Calculated properties

According to r²SCAN, Cd2CsSb2Tl in P-3m1 (remark: doubtful: it relaxed to a cell whose proportions differ from the given one's by over 8%) has a formation enthalpy of -0.31 eV atom⁻¹.
According to vdW-DF-C09, CoGeZn2 in P6_3/mmc (remark: doubtful: it includes the strain energy of another functional's geometry) has a formation enthalpy of -0.16 eV atom⁻¹.
According to SCAN, Nb2Co2GaBi in I-42d (remark: doubtful: it includes the strain energy of another functional's geometry) has a formation enthalpy of -0.27 eV atom⁻¹.
At the PET-MAD-S 1.6 (machine-learned potential) level, BaSeSrTe in R3m shows a formation enthalpy of -2.25 eV atom⁻¹.
At the r²SCAN level, BiSbTl2 in Ima2 shows a formation enthalpy of 0.13 eV atom⁻¹.
At the GGA-PBEsol level, Si2TaV in R-3m shows a formation enthalpy of -0.06 eV atom⁻¹.
According to HSE, CoIr2Sc in P4/mmm (remark: doubtful: it includes the strain energy of another functional's geometry) has a formation enthalpy of -0.55 eV atom⁻¹.
According to WC, Ag4BiSn in F-43m has a formation enthalpy of 0.03 eV atom⁻¹.
At the DFT-LDA level, Nb5Sn in Cmmm shows a formation enthalpy of -0.12 eV atom⁻¹.
According to PET-OMAD-S (machine-learned potential), ordered Sn1.5Si1.5Pb in P3m1 has a formation enthalpy of 0.27 eV atom⁻¹.
At the r²SCAN level, Al3GaLa2Pd4 in P-4m2 shows a formation enthalpy of -0.88 eV atom⁻¹.
According to vdW-DF2, CaMnO3 in Cmcm (remark: doubtful: it includes the strain energy of another functional's geometry) has a formation enthalpy of -2.50 eV atom⁻¹. In the lab, CaMnO3 (Pnma) shows a formation enthalpy of -1238 kJ/mol (powder).
At the r²SCAN level, ordered Sn0.1875Si0.8125 in R3m shows a formation enthalpy of 0.12 eV atom⁻¹.
According to SOGGA, BeHgZn8Se6Te4 in C2 has a formation enthalpy of -0.46 eV atom⁻¹.
According to LAK, LaPSeSr in R3m has a formation enthalpy of -2.01 eV atom⁻¹.
At the DFT-LDA level, BaSe2Te in P4mm shows a formation enthalpy of -1.07 eV atom⁻¹.